{"formula": "MgTe", "sg": "F-43m", "case": "-0.5% biaxial strain in the (110) plane", "measured": "unstrained MgTe (β, wurtzite, P63mc): static permittivity = 6.1", "xc": "GGA-PBEsol", "ε_s": 7.9}
{"formula": "La2Rh2PdSn3", "sg": "Amm2, no. 38", "xc": "GGA-PBEsol", "cell volume per atom [Å³ per atom]": 22.8}
{"formula": "α-ZrSi", "sg": "Pnma", "xc": "r2SCAN-L", "density of states within about 0.4 eV of the Fermi energy [states/eV per atom]": 0.300}
{"formula": "Fe2Co2Al", "sg": "R-3m, no. 166", "xc": "PET-OMat-S (machine-learned potential)", "minimum optical phonon frequency ω_min at the Γ point (imaginary modes negative) [cm⁻¹]": 197.6}
{"formula": "IrAuS4", "sg": "P2/m", "case": "+1.5% biaxial strain in the (001) plane", "xc": "TPSS", "computed smallest valence-to-conduction band gap at the same k-point [eV]": 0.968}
{"formula": "SrPd2In", "sg": "R-3m, no. 166", "xc": "r2SCAN meta-GGA", "E_f [eV atom⁻¹]": -0.69}
{"formula": "PuPd2Si2", "sg": "I4/mmm, no. 139", "case": "(110) plane strained biaxially by +1.6%", "xc": "r2SCAN meta-GGA", "density of states within about 0.4 eV of the Fermi energy [states/eV per atom]": 0.928, "max. atomic spin moment m_s [μ_B]": 5.026}
{"formula": "Ir2SbAsS2", "sg": "P21", "case": "+2.25% shear strain between [100] and [010]", "xc": "r2SCAN meta-GGA", "m_e* [m0]": 0.46}
{"formula": "NiAs-type barium oxide", "case": "(11-20) plane strained biaxially by -0.8%", "xc": "r2SCAN+rVV10", "strain energy E_s [meV per atom]": 1.301, "average in-plane stress (tensile positive) [GPa]": -1.097}
{"formula": "C20H20F6O4PS12", "sg": "P-1", "case": "at 0.5 GPa", "measured": "C20H20F6O4PS12 (P-1): a = 5.781, b = 9.22, c = 15.784 Å (single crystal, 293 K, single-crystal X-ray diffraction, on the paper's own axes)", "xc": "r2SCAN+D3(BJ)", "remark": "doubtful: two programs disagree under rVV10", "unit cell dimension c [Å]": 15.85}
{"formula": "ilmenite cadmium titanate", "measured": "CdTiO3 (R-3): band gap = 4.0 eV (film, 151.04 nm, UV-Vis transmission)", "xc": "DFT-LDA", "computed E_g [eV]": 2.89}
{"formula": "SrO", "sg": "Pm-3m", "case": "at 20 GPa", "measured": "SrO (rock-salt, Fm-3m) at ambient pressure: density = 5.1 g/cm³", "xc": "HSE06 hybrid DFT", "a [Å]": 2.962, "theoretical density [g/cm^3]": 6.623, "mean NN distance [Å]": 2.565, "minimum first-shell distance around Sr [Å]": 2.565, "maximum first-shell bond length around strontium [Å]": 2.565, "volumetric strain [%]": -13.46}
{"formula": "TaCu2", "sg": "Fd-3m", "xc": "MACE-MPA-0 (machine-learned potential)", "cell volume per atom [Å³ per atom]": 13.7}
{"formula": "Pd5Sn2", "sg": "P4/mmm, no. 123", "xc": "GGA-PBEsol", "theoretical density [g/cm^3]": 10.77, "mean NN distance [Å]": 2.691, "a [Å]": 4.031, "unit cell dimension c [Å]": 7.301, "mean first-shell distance at the Pd site [Å]": 2.792}
{"formula": "CoNi", "sg": "P-3m1, no. 164", "measured": "CoNi (alloy, Fm-3m): ordered moment = 1.8 μB (for Co, neutron diffuse scattering)", "xc": "DFT-LDA", "density of states within about 0.2 eV of the Fermi energy [states/eV per atom]": 1.044, "average v_F [10⁵ m/s]": 2.952, "spin polarization near E_F [%]": -68.02, "max. atomic spin moment m_s [μ_B]": 1.619}
{"formula": "La2Pt3Zn3", "sg": "Amm2, no. 38", "xc": "DFT-LDA", "density of states within about 0.2 eV of the Fermi energy [states/eV per atom]": 0.559}
{"formula": "AgAlSiS4", "sg": "C2", "xc": "r2SCAN meta-GGA", "computed smallest valence-to-conduction band gap at the same k-point [eV]": 2.516}
{"formula": "Al7P6Sb", "sg": "Cm, no. 8", "case": "P = 2 GPa", "xc": "HSE06 hybrid DFT", "computed E_g [eV]": 1.13}
{"formula": "Sc6PtSe2", "sg": "P-62m", "xc": "HSE06 hybrid DFT", "density of states within about 0.2 eV of the Fermi energy [states/eV per atom]": 0.799}
{"formula": "MnFe8Co3Pd4", "sg": "P4mm", "xc": "GGA-PBEsol", "bulk modulus B [GPa]": 202}
{"formula": "CaHOBr", "sg": "P63mc, no. 186", "xc": "MACE-MPA-0 (machine-learned potential)", "cell volume per atom [Å³ per atom]": 17.8}
{"formula": "Ba2SnSe2S2", "sg": "P21/m", "xc": "vdW-DF-cx", "m_e* [m0]": 0.37}
{"formula": "Zr3C2", "sg": "P4/mbm, no. 127", "xc": "r2SCAN meta-GGA", "cell volume per atom [Å³ per atom]": 13.6}
{"formula": "PtSeO4", "sg": "Cmcm, no. 63", "case": "P = 5 GPa", "xc": "DFT-LDA", "hole eff. mass (directional harmonic avg.) [m0]": 1.694}